Simulation summary

CdAl2Se4 [Fd-3m] by DD-r2SCANH with spin-orbit coupling => calculated E_gap 2.8 eV [observed: CdAl2Se4 (I-4): band gap = 3.08 eV (13 K, optical energy gap)]
Na4Bi2O5 [P-1] by DFT-HSE06 => mean atomic volume 16 Å³/atom
Ho3AlC3 [Pmma], (101)-oriented surface by r2SCAN+rVV10 => surface energy σ 1.6 J/m2
Ca2ZrO4 [Pbam], (111) surface, atoms: as cut by G0W0@r2SCAN, with the vacuum from r2SCAN => G0W0 ionization potential 7.14 eV, E_vac − E_CBM (G_0W_0) 0.91 eV
Fe31Pd32Si [I4/mmm] by DFT-r2SCAN => ρ_calc 9.77 g/cm³, decomposition energy (negative if stable) 18 meV/atom, cohesive energy 4.52 eV per atom, density of states at the Fermi level 0.52 per eV per atom
Ca3Cu4 [Cmcm] by DFT-r2SCAN => ΔE_f -0.1 eV per atom
ZnInGaO4 [P2_1/m] by DFT-HSE06 => ΔE_f -1.7 eV per atom
Sr2PdGa [Amm2] by r2SCAN+rVV10 => net magnetization 0.0 μB per atom
Sc3C4 [P4/mnc], element: C by r2SCAN, initial state alone => average carbon 1s XPS binding energy (initial-state estimate) 283.41 eV, site-to-site spread (max − min) of C 1s binding energies in the initial-state approximation 3.24 eV
Sc6ReO12 [R-3] by DFT-r2SCAN => ρ_calc 5.01 g/cm³, decomposition energy (negative if stable) 14 meV/atom, cohesive energy 6.87 eV per atom
MnFeSi2 [P2_1] by DFT-r2SCAN => mean atomic volume 11 Å³/atom
LaPdIn2 [Cmcm] by DFT-r2SCAN => bulk elastic modulus 77 GPa
Ti3SiN2 [P6_3/mmc] by DFT-PBEsol => ρ_calc 4.98 g/cm³, decomposition energy (negative if stable) 12 meV/atom, density of states at the Fermi level 0.38 per eV per atom
Dy2Sc3S6 [C2/m] by DFT-r2SCAN => bulk elastic modulus 85 GPa
SbTe2F6 [P-1] by HSE06+D3 => mean atomic volume 19 Å³/atom [observed: volume = 19.62 Å³/atom (diffraction)]
Y4C2Cl5 [C2/m] by r2SCAN+rVV10 => bulk elastic modulus 41 GPa